Computed values

beta-tin telluride
functional: DFT-PBEsol
mean atomic volume: 30.9 Å³/atom
observed: volume = 31.55 Å³/atom (diffraction)

double perovskite LiSr₂ReO₆ (Fm3̄m), +3% uniaxial strain along [111]
functional: PET-MAD-S 1.6 (machine-learned potential)
mean atomic volume: 12.3 Å³/atom

GaAlTe₃ (Imma)
functional: PET-OMat-S (machine-learned potential)
mean atomic volume: 29.2 Å³/atom

Hf₂Zr₂N₃ (R3m)
functional: DFT-PBE
mean atomic volume: 13.7 Å³/atom

LaAg2 (Imma), +1% biaxial strain in the (010) plane
functional: MACE-MPA-0 (machine-learned potential)
mean atomic volume: 25.1 Å³/atom

CuIn2PS2 (I-4m2), at 6 GPa
functional: PET-OMat-S (machine-learned potential)
mean atomic volume: 21.5 Å³/atom

Co₂PdPtCu₄ (P4mm)
functional: revTPSS
mean atomic volume: 12.1 Å³/atom

TaNbC₂ (P6̄)
functional: DFT-PBEsol
mean atomic volume: 11.9 Å³/atom

Hf₃TiSi₈ (C222), +1% biaxial strain in the (001) plane
functional: PET-MAD-S 1.6 (machine-learned potential)
mean atomic volume: 15.8 Å³/atom

B₆AsSb₅ (P3m1)
functional: PET-OMat-S (machine-learned potential)
mean atomic volume: 17.6 Å³/atom

HgMgSeTe (R3m)
functional: PET-MAD-S 1.6+D3(BJ) (machine-learned potential)
mean atomic volume: 30.5 Å³/atom

PbSnHf₂O₆ (P4/mmm)
functional: DFT-PBE
mean atomic volume: 14.3 Å³/atom

Mn₂NiLiSb₂ (R3m)
functional: PET-OMat-S (machine-learned potential)
mean atomic volume: 18.1 Å³/atom

SnGeSe₄ (P3̄m1)
functional: rev-vdW-DF2
mean atomic volume: 24.4 Å³/atom

TaNbPt₆ (P4/mmm)
functional: DFT-PBE
mean atomic volume: 16.0 Å³/atom

Zn₂PCl (P3m1)
functional: r2SCAN+D3(BJ)
mean atomic volume: 21.8 Å³/atom

Mg2ZnO3 (P-3m1)
functional: DFT-r2SCAN
mean atomic volume: 9.4 Å³/atom

anatase TiO2 (I41/amd), +1% biaxial strain in the (001) plane
functional: Buckingham (force field)
mean atomic volume: 11.5 Å³/atom
observed: unstrained TiO2 (I41/amd): volume = 11.36 Å³/atom (diffraction)

normal spinel magnesium orthostannate
functional: PBE+U
mean atomic volume: 11.9 Å³/atom

ErCr2Ga3 (Cmcm)
functional: DFT-PBE
mean atomic volume: 17.1 Å³/atom

LiCd₅O₃F₅ (R3m)
functional: DFT-PBEsol
mean atomic volume: 14.9 Å³/atom

silicon carbide (SiC) (R3̄m)
functional: optB88-vdW
mean atomic volume: 11.1 Å³/atom
observed: SiC (R3m): volume = 10.36 Å³/atom (diffraction)

Co₂Pd₃Si₁₀ (I4/mmm), +1.6% biaxial strain in the (001) plane
functional: vdW-DF
mean atomic volume: 15.9 Å³/atom

CoAg₂Cu (P6̄m2), +0.5% biaxial strain in the (0001) plane
functional: DFT-PBE
mean atomic volume: 14.9 Å³/atom

TlGaBi₂ (P4/mmm)
functional: SCAN
mean atomic volume: 28.8 Å³/atom

CdHg₂Zn₂S₅ (Imm2), +0.75% biaxial strain in the (010) plane
functional: Stillinger-Weber (force field)
mean atomic volume: 23.1 Å³/atom

InAl₅N₆ (P3m1)
functional: DFT (LDA)
mean atomic volume: 11.0 Å³/atom

B2 GaCo
functional: DFT-PBE
mean atomic volume: 12.0 Å³/atom
observed: volume = 11.92 Å³/atom (diffraction)

SnSi₃O₈ (Pmmm), +2% biaxial strain in the (001) plane
functional: DFT-PBEsol
mean atomic volume: 9.3 Å³/atom

Pb₂SeS (P4/mmm)
functional: DFT-PBE
mean atomic volume: 28.5 Å³/atom

ScAuGe (P4₂22)
functional: DFT-PBEsol
mean atomic volume: 21.0 Å³/atom
observed: ScAuGe (P63mc): volume = 18.34 Å³/atom (diffraction)

Ga2AlAs3 (Imm2)
functional: PET-OMat-S (machine-learned potential)
mean atomic volume: 23.7 Å³/atom